With r2SCAN meta-GGA, we obtain for a neutral Sr vacancy in Sr3Ag2As3 (space group C2/c) a net moment change per monovacancy (ΔM_vac) of 0.00 μB.

Calculations on a (0001)-oriented surface of Cu2Pt6CaNaB2 (space group P6/mmm, #191) with r2SCAN meta-GGA yield a work function φ of 3.65 eV.

With r2SCAN meta-GGA, we obtain for TaScGe (space group P-62m, #189) an average vacancy-set energy of 2.26 eV.

With the study of doping limits (r²SCAN+rVV10, against HSE06's band edges), we obtain for SnCaSr (space group Pnma, #62) a p-type doping limit above the VBM of -0.68 eV and a CBM energy minus n-type Fermi-level pinning energy of -0.78 eV.

With HSE06 hybrid DFT, we obtain for ThBeO3 (space group Pm-3m, #221) a calculated smallest direct gap of 4.02 eV and a calculated SOC-corrected band gap of 3.86 eV.

Calculations on InSr2SbO6 (space group P21/c, #14) with HSE06 hybrid DFT yield a calculated smallest direct gap of 3.61 eV. Experiment gives InSr2SbO6 (P21/c) an optical gap of 4.0 eV (roughly, leaving aside a weak absorption at lower energies, at room temperature, by diffuse reflectance, on a powder).

Calculations on a (111)-oriented surface of Ir3Ni (space group I4/mmm, #139) with r2SCAN meta-GGA yield a specific surface energy of 2.67 J/m2.

With r2SCAN meta-GGA, we obtain for a (112)-oriented surface of AlFe3Ti3Sb3 (space group Imm2, #44) (spin-paired calculation) (remark: may be polar) a specific surface energy of 1.57 J/m2.

Calculations on Bi11NdSbOSe7 (space group Cm, #8) with r2SCAN meta-GGA yield a formation energy per atom of -0.53 eV/atom.

With r²SCAN+rVV10, we obtain for ZnCsI3 (space group Cmc21, #36) a compression modulus of 12 GPa.

With r2SCAN meta-GGA, we obtain for Co3Pd (space group P63/mmc) a magnetization M of 1.50 Bohr magnetons per atom.

With r2SCAN meta-GGA, we obtain for the (100) surface of Mn2Ni3Ga (space group C2/m) a specific surface energy of 1.59 J/m2.

With r²SCAN+rVV10, we obtain for YLa3TlNa3Se8 (space group R-3m, #166) a hydrogenic acceptor binding energy of 35.9 meV, an a_B* of a hydrogen-like acceptor of 13.6 Å, an ionisation energy of a hydrogen-like donor of 54.8 meV, an effective Bohr radius of a hydrogenic donor of 9.2 Å and a static dielectric constant for point-charge screening of 14.8.

Calculations on W12Y11SbO48 (space group Cm, #8) with r²SCAN+U yield a calculated density of 7.25 g/cm³ and an energy relative to competing phases of 89 meV per atom.

Calculations on NbZnAl2 (space group P4/mmm) with r2SCAN meta-GGA yield a magnetization M of 0.00 Bohr magnetons per atom.

With HSEsol, we obtain for Si6P2S9 (space group C2, #5) a mean atomic volume of 20.3 Å^3/atom.

Calculations on In2SbS2 (space group P-3m1) with HSE06 hybrid DFT yield a calculated smallest direct gap of 0.13 eV and a calculated SOC-corrected band gap of 0.00 eV.

Calculations on a (11-1)-oriented surface of KGdC2O6 (space group C2/c, #15) with r2SCAN meta-GGA yield a valence band maximum below the vacuum level of 5.89 eV.

Calculations on pyrite-type NiP2 with r2SCAN meta-GGA yield a magnetization M of 0.00 Bohr magnetons per atom.

Calculations on PdCs2Te2 (space group C2/m, #12) with r²SCAN+rVV10 yield a calculated smallest direct gap of 1.52 eV.

Calculations on WZnO4 (space group P-43m, #215) with HSE06 hybrid DFT yield a formation energy per atom of -1.88 eV/atom. In experiments on WZnO4 (sanmartinite, P2/c), the formation enthalpy is -294.6 kcal/mol (298 K).

Calculations on SrBa3NaSiS4 (space group I-4, #82) with HSE06 hybrid DFT yield a calculated energy gap of 2.06 eV.

Calculations on BeGeSi29N40 (space group P1, #1) with r2SCAN meta-GGA yield a magnetization M of 0.00 Bohr magnetons per atom.

Calculations on Cd2Si2SbAs3 (space group C2) with r²SCAN+rVV10 yield a modulus of rigidity of 31 GPa and a Young's modulus of elasticity of 81 GPa.